Calculated properties

CrB-type YGe, shear strain of +1.2% between the [010] and [100] directions
functional: DFT (PBEsol)
remark: without LO-TO splitting
highest Γ-point phonon frequency: 212 1/cm

Na₂SrGeBr₆ (R3, #146)
functional: r2SCAN meta-GGA
remark: without LO-TO splitting
highest Γ-point phonon frequency: 169 1/cm

Ti₃InB (Pm3̄m, #221)
functional: DFT (PBEsol)
remark: without LO-TO splitting
highest Γ-point phonon frequency: 688 1/cm

TiCu₅ (Cmmm, #65)
functional: SevenNet-l3i5 (machine-learned potential)
remark: without LO-TO splitting
highest Γ-point phonon frequency: 238 1/cm

B₂PSb (R3m, #160), P = 12 GPa
functional: r2SCAN meta-GGA
remark: without LO-TO splitting
highest Γ-point phonon frequency: 841 1/cm

Cd₄ZnSeTe₄ (I4̄m2, #119)
functional: PET-OMAD-S (machine-learned potential)
remark: without LO-TO splitting
highest Γ-point phonon frequency: 185 1/cm

GaAl₂B₂Sb₅ (R3m, #160)
functional: vdW-DF2
remark: without LO-TO splitting
highest Γ-point phonon frequency: 516 1/cm

In₄GaAsSb₄ (R3m, #160)
functional: DFT (PBEsol)
remark: without LO-TO splitting
highest Γ-point phonon frequency: 206 1/cm

Sn₃Se₄Te₂ (P3m1, #156), P = 1 GPa
functional: r2SCAN+D3(BJ)
remark: without LO-TO splitting
highest Γ-point phonon frequency: 244 1/cm

Cd₄SnGeO₈ (C2/m, #12), +1% equibiaxial strain in (010)
functional: r2SCAN meta-GGA
remark: without LO-TO splitting
highest Γ-point phonon frequency: 630 1/cm

SrCaAuGa (R3m)
functional: SevenNet-l3i5 (machine-learned potential)
remark: without LO-TO splitting
highest Γ-point phonon frequency: 169 1/cm

Au₃Ge (Pm3̄m, #221)
functional: PET-OMAD-S (machine-learned potential)
remark: without LO-TO splitting
highest Γ-point phonon frequency: 130 1/cm

YSc₂AlN₄ (R3̄m, #166), -0.8% equibiaxial strain in (101̄0)
functional: HSE06 hybrid DFT
remark: without LO-TO splitting
highest Γ-point phonon frequency: 711 1/cm

HfZr₂TiO₈ (I4̄2m, #121), +1% equibiaxial strain in (001)
functional: DFT (PBEsol)
remark: without LO-TO splitting
highest Γ-point phonon frequency: 720 1/cm

ZnSe (P6₃mc, #186)
functional: DFT (PBEsol)
remark: without LO-TO splitting
highest Γ-point phonon frequency: 245 1/cm
expt.: ZnSe (zincblende, F-43m): highest zone-centre phonon = 207 cm⁻¹ (Raman scattering)

SO2 (P1), at 1 GPa
functional: PET-MAD-S 1.6+D3(BJ) (machine-learned potential)
remark: without LO-TO splitting
highest Γ-point phonon frequency: 1305 1/cm
expt.: SO2 (Aea2) at ambient pressure: highest zone-centre phonon = 1322 cm⁻¹ (infrared absorption)

Au₂AgZn (Fm3̄m, #225), P = 16 GPa
functional: CHGNet 0.3.0 (machine-learned potential)
remark: without LO-TO splitting
highest Γ-point phonon frequency: 152 1/cm

vulcanite CuTe (Pmmn)
functional: rVV10
remark: without LO-TO splitting
highest Γ-point phonon frequency: 194 1/cm

AgCuAl₂ (Cm, #8)
functional: DFT (PBEsol)
remark: without LO-TO splitting
highest Γ-point phonon frequency: 323 1/cm

Pb2SnSe2Te (P3m1)
functional: BEEF-vdW
remark: without LO-TO splitting
highest Γ-point phonon frequency: 140 1/cm

YGaCO (R-3m)
functional: HSE06 hybrid DFT
remark: without LO-TO splitting
highest Γ-point phonon frequency: 671 1/cm

La₂NiSn (R3m, #160)
functional: DFT (PBEsol)
remark: without LO-TO splitting
highest Γ-point phonon frequency: 197 1/cm

SrMg₅ (P6/mmm, #191)
functional: HISS
remark: without LO-TO splitting
highest Γ-point phonon frequency: 281 1/cm

chalcopyrite CdGeP₂ (I4̄2d, #122), -0.5% equibiaxial strain in (001)
functional: r2SCAN meta-GGA
remark: without LO-TO splitting
highest Γ-point phonon frequency: 384 1/cm

VFe₄Pd (F4̄3m, #216), in the unit cell of NbFe₄Pd
functional: MACE-MPA-0 (machine-learned potential)
remark: without LO-TO splitting
highest Γ-point phonon frequency: 263 1/cm

CdI2-type SiS2 (P-3m1), +2.25% uniaxial strain along [11-20]
functional: r2SCAN+D3(BJ)
remark: without LO-TO splitting
highest Γ-point phonon frequency: 569 1/cm
expt.: unstrained SiS2 (bulk chain structure of edge-sharing tetrahedra, Ibam): highest zone-centre phonon = 630 cm⁻¹ (Raman)

In₂SnS (I4̄2d, #122)
functional: DFT (PBEsol)
remark: without LO-TO splitting
highest Γ-point phonon frequency: 227 1/cm

Y₂ZrScP₂ (Immm, #71), -1.6% equibiaxial strain in (001)
functional: r2SCAN meta-GGA
remark: without LO-TO splitting
highest Γ-point phonon frequency: 276 1/cm

Sc₃As₂Bi (P3̄m1, #164)
functional: r2SCAN meta-GGA
remark: without LO-TO splitting
highest Γ-point phonon frequency: 269 1/cm

Pd₂PtIn₃ (P3̄m1, #164)
functional: DFT (PBEsol)
remark: without LO-TO splitting
highest Γ-point phonon frequency: 153 1/cm

NbRuRhCu (Pmmm)
functional: DFT (PBEsol)
remark: without LO-TO splitting
highest Γ-point phonon frequency: 234 1/cm

CH3Cl (Cmc21)
functional: HSE06+D3
remark: without LO-TO splitting
highest Γ-point phonon frequency: 3192 1/cm